Calculated properties

- OsIrSe$_{4}$ [P2/m, No. 10]: rVV10 lattice constant a 5.311 Å, lattice constant b 3.694 Å, lattice constant c 6.489 Å, density 9.109 g/cm³, mean distance to the nearest neighbour 2.533 Å, β of the conventional cell 90.07 °
- Eu$_{3}$Pt$_{7}$B$_{2}$ [R$\bar{3}$m, No. 166]: PBE+U lattice constant a 5.611 Å, lattice constant c 23.19 Å [experimental value: a = 5.548, c = 22.896 Å (293 K, diffraction)]
- In$_{3}$SbPAs [P3m1, No. 156]: PBE lattice constant a 4.426 Å, lattice constant c 10.87 Å, density 5.151 g/cm³, mean distance to the nearest neighbour 2.666 Å
- CrF$_{2}$ [P2$_{1}$/c, No. 14], uniaxial [100] strain of +0.75%: r2SCAN lattice constant a 3.572 Å, lattice constant b 4.668 Å, lattice constant c 5.530 Å, density 3.839 g/cm³, mean distance to the nearest neighbour 1.981 Å, shortest distance from F to its first shell of neighbours 1.981 Å [experimental value: CrF2 (P21/c): a = 3.513, b = 4.713, c = 5.565 Å (293 K, powder XRD, on the paper's own axes); unstrained CrF2 (P21/c): density 3.79 g/cm³ (298 K)]